Task: estimate the PBEsol result for hcp Cd (P63/mmc) (under biaxial strain of +1.5% in the (10-10) plane).
Answer: electron-phonon resistivity at 300 K 10.2 μΩ-cm
In the lab, unstrained Cd (P63/mmc) shows a resistivity of 7.6 μΩ cm (293 K).

Q: What does LDA give for wurtzite CdSe (P63mc) (at 2 GPa)?
A: The directional harmonic mean hole mass ⟨1/m_h*⟩⁻¹ is 0.143 mₑ.
When CdSe (P63mc) at ambient pressure is measured, the hole mass is 0.6 m_e (density-of-states).

Task: estimate the r²SCAN result for tetragonal CuNa2KO2 (I4mm) (pressurized to 8 GPa) (remark: doubtful).
Answer: directional harmonic mean hole mass ⟨1/m_h*⟩⁻¹ 2.348 mₑ

Task: estimate the PBEsol result for ZnSe (under biaxial strain of -2.4% in the (001) plane).
Answer: G_H 28.28 GPa, VRH Young's modulus 75.01 GPa, E_strain 7.353 meV per atom, average in-plane stress (tensile positive) -2.074 GPa and Poisson's ratio ν_H in the Hill approximation 0.326
When unstrained ZnSe (F-43m) is measured, the shear modulus is 29.1 GPa and the Young's modulus is 75.4 GPa (polycrystal, ultrasonic pulse-echo overlap). When unstrained ZnSe (sphalerite, F-43m) is measured, the Poisson's ratio is 0.28 (CVD material).

Q: What does PBEsol give for rhombohedral ZnK4AsP (R3m)?
A: The density ρ is 2.256 g/cc, the average nearest-neighbor distance ⟨d_NN⟩ is 2.846 Å, the unit-cell parameter a is 5.634 Å, the c-axis length is 26.33 Å, the mean nearest-neighbor distance d_NN(P) is 2.195 Å and the mean nearest-neighbor distance d_NN(As) is 2.293 Å.

Task: estimate the PBE result for YGaN2 (P-4m2) (+0.75% biaxial strain in the (110) plane).
Answer: directional harmonic mean hole mass ⟨1/m_h*⟩⁻¹ 1.402 mₑ

Q: What does LDA give for PtS (P42/mmc) (-1.5% uniaxial strain along [001])?
A: The conduction-band effective mass is 1.10 mₑ.

Task: estimate the PBEsol result for rhombohedral GaInN2 (R3m) (under uniaxial strain of +1.5% in the [0001] direction) (remark: doubtful: the gap is so narrow that the bands may be crossed or inverted).
Answer: calculated energy gap 0.11 eV
Experimentally, In0.5Ga0.5N (alloy, wurtzite, P63mc) has a band gap of 1.75 eV (film, 295 K, optical absorption).

Task: estimate the PET-OMAD-S (machine-learned potential) result for cubic Pb3SrTe4 (Pm-3m).
Answer: E_f -0.71 eV per atom

Task: estimate the WC result for cubic Ga3Rh (Pm-3m) (at the lattice parameters of RhAl3).
Answer: calculated energy gap 0.00 eV

Task: estimate the EAM (force field) result for L10 CuAu (P4/mmm) (under biaxial strain of +0.5% in the (001) plane).
Answer: wavenumber of the lowest-lying optical phonon at the Brillouin zone centre (negative if imaginary) 141.6 1/cm

Task: estimate the PBEsol result for zircon-type LuPO4 (pressurized to 3 GPa).
Answer: G_H 74.25 GPa, VRH Young's modulus 195.0 GPa, C11 327.9 GPa, C12 42.30 GPa and C13 114.5 GPa
Measurements on LuPO4 (I41/amd) at ambient pressure find a shear modulus of 73.3 GPa (Hill average of elastic constants measured by Brillouin scattering), a Young's modulus of 192.1 GPa (Hill average of elastic constants measured by Brillouin scattering), a C11 of 320 GPa (Brillouin scattering), a C12 of 36 GPa (Brillouin scattering) and a C13 of 115 GPa (Brillouin scattering).